DFT results

Q: What does WC give for SiGe3 (P-4m2)?
A: The bulk modulus B_0 is 73 GPa.

Q: What does GGA-PBEsol give for Ni₂GaAl₂ (P3m1)?
A: The bulk modulus B_0 is 144 GPa.

Task: estimate the PET-OMat-S (machine-learned potential) result for HfMn₃Fe₃SiGe₅ (P2).
Answer: bulk modulus B_0 136 GPa

Q: What does PET-MAD-S 1.6 (machine-learned potential) give for ordered Sn₀.₂₅Ge₀.₅Si₁.₂₅C (Pm)?
A: The bulk modulus B_0 is 120 GPa.

Task: estimate the GGA-PBEsol result for LuScY2O6 (Cm).
Answer: bulk modulus B_0 129 GPa

Task: estimate the PET-MAD-S 1.6 (machine-learned potential) result for In5AlN4As2 (Cm).
Answer: bulk modulus B_0 101 GPa

Q: What does PET-OMat-S (machine-learned potential) give for FeAlGaF₉ (P3m1)?
A: The bulk modulus B_0 is 108 GPa.

Task: estimate the MACE-MPA-0 (machine-learned potential) result for MnCoGe₂ (P6/mmm).
Answer: bulk modulus B_0 133 GPa

Task: estimate the EAM (force field) result for Al₁₂AgAu₃ (Im3̄m).
Answer: bulk modulus B_0 91 GPa

Q: What does PET-MAD-S 1.6 (machine-learned potential) give for ordered GeTe₀.₂₅Se₀.₇₅ (R3m)?
A: The bulk modulus B_0 is 27 GPa.
As measured, GeTe0.25Se0.75 (alloy, P63mc) has a bulk modulus of 20 GPa (synchrotron powder XRD in a diamond anvil cell).

Task: estimate the MACE-MPA-0 (machine-learned potential) result for Ti₃TaNbRu₅ (Pm).
Answer: bulk modulus B_0 217 GPa

Q: What does WC give for Mg8Si3Ge (Pm-3m)?
A: The bulk modulus B_0 is 58 GPa.